formula, symmetry, case, functional, result, observed
Be2Zn2STe3, R3m, -, hybrid DFT (HSE06), density 5.019 g/cm³; mean distance to the nearest neighbour 2.370 Å; lattice constant a 4.042 Å; lattice constant c 39.55 Å; mean distance from the Be site to its 4 nearest neighbours 2.415 Å, -
K4LiCuAsBi, Cm, -, hybrid DFT (HSE06), density 3.255 g/cm³; mean distance to the nearest neighbour 2.946 Å; lattice constant a 8.154 Å; lattice constant b 10.41 Å; lattice constant c 6.142 Å; β of the conventional cell 91.97 °, -
Ca3Hf2S7, I4/mmm, -, hybrid DFT (HSE06), density 4.066 g/cm³; mean distance to the nearest neighbour 2.571 Å; lattice constant a 4.907 Å; lattice constant c 23.80 Å; mean distance from the Ca site to its first shell of neighbours 3.321 Å, -
AuPSe2, Pm, -, r2SCAN+D3(BJ), density 6.531 g/cm³; mean distance to the nearest neighbour 2.227 Å; lattice constant a 5.432 Å; lattice constant b 3.429 Å; lattice constant c 5.683 Å; β of the conventional cell 112.0 °, -
CdSc2Zr, P4/mmm, -, DFT (r2SCAN), density 5.315 g/cm³; mean distance to the nearest neighbour 3.119 Å; lattice constant a 3.297 Å; lattice constant c 8.434 Å; mean distance from the Cd site to its 12 nearest neighbours 3.162 Å, -
iron diboride (FeB2), P6/mmm, -, DFT (PBEsol), density 6.030 g/cm³; mean distance to the nearest neighbour 1.902 Å; lattice constant a 3.032 Å; lattice constant c 2.678 Å; mean distance from the Fe site to its 12 nearest neighbours 2.204 Å, "a = 3.045, c = 3.035 Å (diffraction)"
CuAu-ordered InGaP2, P-4m2, -, DFT (r2SCAN), density 4.475 g/cm³; mean distance to the nearest neighbour 2.425 Å; lattice constant a 4.001 Å; lattice constant c 5.713 Å; mean distance from the P site to its 4 nearest neighbours 2.460 Å, -
BaTi2HfO6, P4/mmm, -, DFT (r2SCAN), density 7.113 g/cm³; mean distance to the nearest neighbour 2.073 Å; lattice constant a 3.927 Å; lattice constant c 7.684 Å; mean distance from the Hf site to its 12 nearest neighbours 2.620 Å, -
AgCuHgGeSe4, Aem2, -, DFT (r2SCAN), density 6.294 g/cm³; mean distance to the nearest neighbour 2.439 Å; lattice constant a 8.314 Å; lattice constant b 8.415 Å; lattice constant c 11.47 Å, -
Ta2MoO8, Cmm2, -, DFT (r2SCAN), density 6.377 g/cm³; mean distance to the nearest neighbour 1.877 Å; lattice constant a 3.792 Å; lattice constant b 20.64 Å; lattice constant c 3.898 Å; mean distance from the Ta site to its 5 nearest neighbours 1.951 Å, -
SnBr2, P42/mnm, -, r2SCAN+rVV10, density 4.298 g/cm³; mean distance to the nearest neighbour 2.949 Å; lattice constant a 7.014 Å; lattice constant c 4.374 Å; shortest distance from Sn to another atom 2.949 Å, SnBr2 (Pnma): density 4.92 g/cm³
RuGa, Immm, -, DFT (r2SCAN), density 9.958 g/cm³; mean distance to the nearest neighbour 2.515 Å; lattice constant a 2.861 Å; lattice constant b 5.068 Å; lattice constant c 7.856 Å; mean distance from the Ga site to its first shell of neighbours 2.510 Å, -
LaCo2As2, I4/mmm, -, DFT (PBEsol), density 8.137 g/cm³; mean distance to the nearest neighbour 2.491 Å; lattice constant a 4.027 Å; lattice constant c 10.23 Å; mean distance from the La site to its 16 nearest neighbours 3.216 Å, "a = 4.044, c = 10.52 Å (298 K, diffraction)"
FePdB2, Imma, spins antiparallel between neighbouring (110) planes, DFT (PBEsol), density 8.576 g/cm³; mean distance to the nearest neighbour 1.987 Å, -
Ga3Al3N5P, Pmm2, -, DFT (r2SCAN), density 4.446 g/cm³; mean distance to the nearest neighbour 1.962 Å; lattice constant a 3.270 Å; lattice constant b 3.275 Å; lattice constant c 13.64 Å; mean distance from the P site to its 4 nearest neighbours 2.247 Å, -
Sn2CuO3, Pmmn, -, r2SCAN+D3(BJ), density 6.837 g/cm³; mean distance to the nearest neighbour 2.077 Å; lattice constant a 3.365 Å; lattice constant b 10.82 Å; lattice constant c 4.654 Å; mean distance from the Cu site to its 3 nearest neighbours 2.082 Å, -